DFT results

CaFe7O12 [Im-3, cubic]; DFT (PBEsol) (remark: not the ground state); volume: 9.0 Å³/atom
KRuBi2O6 [R3, rhombohedral]; TM; largest spin moment on one atom: 1.849 μB
GeSb3 [R-3m, rhombohedral], on the lattice of SnSb3; WC; density of states within about 0.2 eV of the Fermi level: 0.477 states/eV per atom
Ge5Si5C4 [R3m], at 8 GPa; DFT (PBEsol); theoretical band gap: 0.00 eV
Ca3Au2Zn2Sb4 [P-3m1, trigonal], +2.4% biaxial strain in the (0001) plane; DFT (PBEsol); volume: 25.4 Å³/atom
BaLiBi [P63/mmc, hexagonal], +5.4% shear strain between [0001] and [1-100]; DFT-LDA (remark: doubtful); electron effective mass: 0.30 m_e
zinc dibromide [I-42d, tetragonal]; DFT (PBEsol); volume: 29.6 Å³/atom [experimental value: ZnBr2 (I41/acd): volume = 29.42 Å³/atom (diffraction)]
nitrogen [C2221, orthorhombic], at 2 GPa; DFT-LDA; theoretical band gap: 6.18 eV [experimental value: N2 (Pa-3): optical gap = 8.5 eV (film, 6 K, VUV absorption)]
FeRh2Al4 [I4/mmm]; DFT (PBEsol); density of states within about 0.2 eV of the Fermi level: 0.404 states/eV per atom; shear modulus (Hill average): 94.41 GPa; Young's modulus (Hill average): 239.1 GPa; elastic constant C11: 280.2 GPa; elastic constant C12: 112.5 GPa; elastic constant C13: 121.2 GPa
LaNiAl [C2/m, monoclinic], +2.25% shear strain between [010] and [100]; HISS+SOC; density of states within about 0.2 eV of the Fermi level: 0.358 states/eV per atom; energy relative to the unstrained cell: 1.798 meV/atom; shear stress: 1.239 GPa
brannerite-type zinc metavanadate; HSE12; theoretical band gap: 4.09 eV [experimental value: band gap = 2.09 eV (powder, diffuse reflectance)]
In2Ga4PSb5 [Cm, monoclinic]; PET-OMat-S (machine-learned potential); lowest optical phonon at the zone centre (negative if imaginary): 34.38 cm⁻¹
triclinic copper(II) tungstate, +3% uniaxial strain along [001], other dimensions held; DFT (PBEsol); density of states within about 0.4 eV of the Fermi level: 0.383 states/eV per atom; energy relative to the unstrained cell: 3.911 meV/atom; uniaxial stress, positive in tension: 4.101 GPa
VPbGe [P3112, trigonal]; r2SCAN meta-GGA; theoretical band gap: 0.00 eV
L10 CoPt, +1% uniaxial strain along [001], other dimensions held; DFT (PBEsol); magnetic moment: 1.10 μB/atom [experimental value: unstrained CoPt (P4/mmm): net moment = 1.2 μB/atom]
VRuCoAg [Pmmm, orthorhombic]; AM05; volume: 13.0 Å³/atom
Y8Te3Se [Amm2, orthorhombic]; r2SCAN meta-GGA (remark: without LO-TO splitting); highest zone-center phonon: 202 cm-1
Ca3PbSe4 [Imma, orthorhombic]; DFT-LDA (remark: doubtful: it includes the strain energy of another functional's geometry); energy relative to the P4/mmm order: 0.755 meV/atom
orthorhombic PVO4 [Cmcm, orthorhombic], spins up-down-up-down; optPBE-vdW; magnetic moment: 0.00 μB/atom
tristrontium tungstate [C2/m, monoclinic], +1% biaxial strain in the (010) plane; HSE06 hybrid DFT; theoretical smallest direct gap: 4.620 eV; hole mass (harmonic mean over directions): 2.330 m_e; energy relative to the unstrained cell: 1.792 meV/atom; mean in-plane stress, positive in tension: 2.083 GPa
strontium nitride [P-3m1, trigonal]; SOGGA; theoretical band gap: 0.00 eV
Sr2Bi2O2Se3 [C2/m, monoclinic], +3% biaxial strain in the (001) plane; DFT (PBEsol); theoretical band gap: 1.03 eV
CrPt5 [Pm], +2.4% uniaxial strain along [010], other dimensions held; HSE06 hybrid DFT; theoretical band gap: 0.00 eV
tungsten disulphide [P-6m2, hexagonal], at 3 GPa; GFN1-xTB (tight binding) (remark: doubtful: it relaxed to a cell whose proportions differ from the given one's by over 8%); volume: 17.5 Å³/atom [experimental value: WS2 (R3m) at ambient pressure: volume = 17.74 Å³/atom (diffraction)]
UMn2Sn2 [I4/mmm, tetragonal]; PET-OMat-S (machine-learned potential) (remark: not the ground state; doubtful: it relaxed to a cell whose proportions differ from the given one's by over 8%); lowest optical phonon at the zone centre (negative if imaginary): 46.08 cm⁻¹
AgAu4PdSn2 [Pm, monoclinic], Pm order with 56% unlike pairs; r2SCAN meta-GGA; density: 13.81 g/cm³; mean distance to the nearest neighbour: 2.827 Å; lattice constant a: 6.719 Å; lattice constant b: 6.604 Å; lattice constant c: 10.52 Å; β of the conventional cell: 106.8 °
In2PSb [P-4m2, tetragonal], at 4.5 GPa; r2SCAN meta-GGA; density of states within about 0.2 eV of the Fermi level: 0.353 states/eV per atom; mean Fermi velocity: 10.65 10⁵ m/s
L10 FeNi [P4/mmm], at 4 GPa; SevenNet-0 (machine-learned potential) (remark: without LO-TO splitting); highest zone-center phonon: 285 cm-1
CdCu2O3 [Cmmm, orthorhombic]; HISS; theoretical band gap: 0.00 eV
Ta2VS2Se4 [P3m1, trigonal]; r2SCAN meta-GGA; density of states within about 0.2 eV of the Fermi level: 0.332 states/eV per atom; spin polarisation near the Fermi level: -0.73 %; largest spin moment on one atom: 1.217 μB
MgLi3 [Pm-3m, cubic]; r2SCAN meta-GGA; density of states within about 0.2 eV of the Fermi level: 0.443 states/eV per atom
Ir3Se2Te4 [C2/m], -0.75% uniaxial strain along [100]; HSE06 hybrid DFT; density of states within about 0.2 eV of the Fermi level: 0.145 states/eV per atom